Rb2CoCl6 in Fm-3m, no. 225 by r²SCAN+U => Fermi-level density of states 0.696 per eV per atom
InAl3P4 in P2_1, no. 4 by r²SCANh => calculated bandgap 2.60 eV
Sr2Bi2O3S2 in C2 by DFT-r2SCAN => ε_elec from r2SCAN 5.70
Lu6MnSb2 in P-62m, no. 189 by DFT-r2SCAN => volumetric mass density 9.72 g/cc, energy above the convex hull of competing phases -40 meV atom⁻¹, E_coh per atom 4.42 eV/atom, Fermi-level density of states 0.47 per eV per atom
ZnSiP2 in Pna21 by HSEsol => calculated minimum vertical gap between the valence and conduction bands 2.12 eV, volumetric mass density 3.45 g/cc, energy above the convex hull of competing phases 6 meV atom⁻¹ [measured: ZnSiP2 (I-42d): smallest direct gap = 2.96 eV (298 K), density = 3.39 g/cm³ (X-ray)]
Ac2Al2VO7Br in P4bm, no. 100 by r²SCAN+U => largest atomic magnetic moment 1.47 μ_B, saturation magnetization 0.00 T, energy change from FM to the most stable non-FM ordering -3 meV per magnetic atom
ScHTe in P-6m2 by DFT-r2SCAN => incompressibility 80 GPa
LiAu3As2 in Cm, no. 8, spin-restricted by DFT-r2SCAN => volume 23.1 Å³ per atom
(H2SO4)2(N3S4)(HSO4) in P1, no. 1 by PBE+D3 => volumetric mass density 2.04 g/cc
LiCa2FeN2 in P4_2/mnm, no. 136 by DFT-r2SCAN => volume 15.7 Å³ per atom
rock-salt praseodymium mononitride by DFT-PBE => volume 17.8 Å³ per atom [measured: volume = 16.73 Å³/atom (diffraction)]
AlCrF5 in C2/c, no. 15 by DFT-PBE => magnetic moment 0.57 μB/atom
SrCrSb in P4/nmm, no. 129 by DFT-HSE06 => magnetic moment 0.00 μB/atom
Cs7Ni2Cl11 in C2/m, no. 12 by r²SCAN+U => largest atomic magnetic moment 1.66 μ_B, saturation magnetization 0.00 T, energy change from FM to the most stable non-FM ordering -5.2 meV per magnetic atom
NbI3Br in P2_1/c, no. 14 by the learned potential PET-MAD, at its own relaxed structure and not DFT's => volume after relaxation with a machine learning potential 36.78 Å³ per atom, E_f (MLIP energies, MLIP-relaxed geometries) -0.683 eV/atom, energy relative to competing phases from a machine-learning potential at its own optimized geometries 29 meV atom⁻¹
LiMg2MnTe4 in I-42m, no. 121 by DFT-PBE => magnetic moment 0.50 μB/atom